Computed values

We ran BEEF-vdW on AgAlMg2Te4 in I-42m (under biaxial strain of -0.5% in the (100) plane) and found that its electron effective mass is 0.15 m_e. We ran revTPSS on Mg2ZrTiO6 in P4/mmm and found that its electron effective mass is 0.27 m_e. We ran AK13 on SnGeS2Se2 in Cm (+1% biaxial strain in the (100) plane) (remark: doubtful) and found that its electron effective mass is 0.60 m_e. When Ge2O8SiSn in Pmmm (-1% strain applied along the [001] axis) is calculated with r²SCAN, the electron effective mass is 0.28 m_e. When SSe3Sr4 in Cmmm is calculated with GGA-PBEsol (remark: doubtful), the electron effective mass is 0.37 m_e. When Li2Si3O7 in Pbcm (-0.8% uniaxial strain along [100]) is calculated with GGA-PBEsol, the electron effective mass is 0.54 m_e. When Sc2VAsO8 in I-4 (+2% uniaxial strain along [001], other dimensions held) is calculated with HSE, the electron effective mass is 3.15 m_e. We ran GGA-PBEsol on GeO8SiTi2 in I-4 (remark: doubtful) and found that its electron effective mass is 3.11 m_e. When C4H8N10O8 in P-1 (under biaxial strain of -1.6% in the (010) plane) is calculated with r²SCAN+D3(BJ) (remark: doubtful), the electron effective mass is 4.49 m_e. When BrCl3O4Pb4Sr2 in P1 (-3% biaxial strain in (001), no Poisson relaxation) is calculated with rev-vdW-DF2, the electron effective mass is 0.53 m_e. We ran GGA-PBEsol on Cu2Ga2SiGeSe8 in C2 and found that its electron effective mass is 0.18 m_e. We ran HSE06+D3 on CAtN in R3m (remark: doubtful) and found that its electron effective mass is 0.87 m_e. When O6Si2Ti in C2 (+2.4% strain applied along the [010] axis) is calculated with DFT-LDA (remark: doubtful), the electron effective mass is 5.54 m_e. When Cd3Se2Te3Zn2 in R3m (applied [1-100]–[0001] shear of +2.25%) is calculated with r²SCAN, the electron effective mass is 0.10 m_e. When C5H4Cl2OS2 in C2/c is calculated with rVV10, the electron effective mass is 1.25 m_e. When C10H10Br2CdN6O2 in P-1 is calculated with rVV10 (remark: doubtful), the electron effective mass is 4.23 m_e. We ran r²SCAN on Sr4PSbICl in P1 and found that its electron effective mass is 0.54 m_e. When Cd5S3Se3Zn in P3m1 (under biaxial strain of -0.75% in the (10-10) plane) is calculated with GGA-PBEsol, the electron effective mass is 0.09 m_e. We ran GGA-PBEsol on BiNaO6PbTi in F-43m and found that its electron effective mass is 0.35 m_e. When C4H5N3O2 in P1 (at a pressure of 6 GPa) is calculated with BLYP+D3 (remark: doubtful), the electron effective mass is 2.39 m_e. When CaCl6Pd in R-3m is calculated with r²SCAN+D3(BJ) (remark: doubtful), the electron effective mass is 0.34 m_e. When AgBr6RbSi in P312 is calculated with rMS-RPBEl, the electron effective mass is 0.97 m_e. When C10H8N2O2S in P-1 is calculated with mBEEF (remark: doubtful), the electron effective mass is 4.43 m_e. We ran LAK on Pb4Se2SnTe3 in Imm2 (under biaxial strain of +4.5% in the (010) plane) and found that its electron effective mass is 0.24 m_e. When δ-gallium(II) selenide is calculated with r²SCAN+D3(BJ), the electron effective mass is 0.14 m_e. Measurements on GaSe (phase not stated) find an electron mass of 0.5 m_e (in the basal plane). We ran HSE on magnesium metasilicate post-perovskite in Cmcm (+1.2% strain applied along the [100] axis) and found that its electron effective mass is 0.38 m_e. We ran r²SCAN+D3(BJ) on C4H8N3O4P in P1 (remark: doubtful) and found that its electron effective mass is 4.82 m_e. We ran r²SCAN on Ca2LuO6Ru in C2/m and found that its electron effective mass is 0.86 m_e. We ran r²SCAN on B2N4PSc3 in I-4m2 and found that its electron effective mass is 0.53 m_e. We ran GGA-PBEsol on Pb4S3Te in C2/m (remark: doubtful) and found that its electron effective mass is 0.12 m_e. When Bi2O2Se in I4/mmm (-1.6% uniaxial strain along [100]) is calculated with GGA-PBEsol, the electron effective mass is 0.16 m_e. When unstrained Bi2O2Se (body-centred tetragonal, I4/mmm) is measured, the electron mass is 0.14 m_e (single crystal, in the basal plane, 10 K, ARPES). We ran WC on wurtzite MgSe in P63mc (-1.5% uniaxial strain along [11-20]) and found that its electron effective mass is 0.18 m_e.